When MnCoPtNi (Pmmm) is calculated with GGA-PBE, the average DOS within approximately ±0.2 eV of the Fermi level is 1.246 states/eV per atom, the average electron speed at the Fermi level is 2.593 10⁵ m/s, the spin polarisation in the vicinity of the Fermi level is -3.00 % and the highest spin magnetic moment among all atomic sites is 3.110 μ_B.
When ScVCu<sub>2</sub> (P4/mmm) is calculated with GGA-PBE, the theoretical E<sub>g</sub> is 0.00 eV.
We ran GGA-PBE on ordered Cd<sub>0.5</sub>Zn<sub>0.5</sub>S (R3m) (under biaxial strain of -1% in the (0001) plane) and found that its lattice strain Δd/d<sub>0</sub> of the (0001) planes is 0.705 %.
When aluminium nitride (AlN) ([0001] axis strained uniaxially by -1%) is calculated with PBE+D2, the lowest q = 0 optical phonon frequency ν<sub>opt</sub> (minus sign if imaginary) is 228.3 cm⁻¹.
We ran GGA-PBEsol on Cu3GaN (Pm-3m) (at 2.5 GPa) and found that its average DOS within approximately ±0.2 eV of the Fermi level is 0.369 states/eV per atom.
When lutetium dihydride (LuH<sub>2</sub>) (Fm-3m) (in the LaH<sub>2</sub> lattice) is calculated with GGA-PBEsol, the average DOS within approximately ±0.2 eV of the Fermi level is 0.252 states/eV per atom, the average electron speed at the Fermi level is 6.167 10⁵ m/s, the Hill shear modulus is 27.93 GPa, the Young's modulus (Voigt–Reuss–Hill average) is 52.25 GPa, the c<sub>11</sub> is 55.26 GPa and the c<sub>12</sub> is -4.50 GPa.
We ran HSE on cubic strontium titanium trioxide and found that its theoretical minimum direct band gap is 3.636 eV. Experimentally, SrTiO3 (Pm-3m) has a smallest direct gap of 3.85 eV (spectroscopic ellipsometry at room temperature).
When SrPbY4O8 (Amm2) is calculated with MACE-MPA-0 (machine-learned potential) (remark: without LO-TO splitting), the ω<sub>max</sub>(Γ) is 552 cm⁻¹.
We ran rev-vdW-DF2 on GeGa<sub>2</sub>Te<sub>4</sub> (R3m) and found that its theoretical E<sub>g</sub> is 0.00 eV.
We ran rev-vdW-DF2 on PtReSe<sub>4</sub> (P3m1) (external pressure of 1.5 GPa) and found that its a is 3.602 Å, its c is 11.14 Å, its theoretical density is 9.250 g/cm³, its average distance from each atom to its closest neighbor is 2.525 Å, its minimum first-shell distance around Re is 2.547 Å and its maximum first-shell Re–neighbour separation r<sub>max</sub> is 2.549 Å.
When SrBeTiPb<sub>2</sub> (P4/nmm) is calculated with GGA-PBE, the theoretical density is 7.454 g/cm³, the average distance from each atom to its closest neighbor is 2.853 Å, the a is 4.598 Å, the c is 11.78 Å and the average distance from the Sr site to its 16 nearest neighbors is 3.614 Å.
We ran HSE on HfWTi<sub>2</sub>O<sub>8</sub> (Cmmm) and found that its theoretical E<sub>g</sub> is 0.00 eV.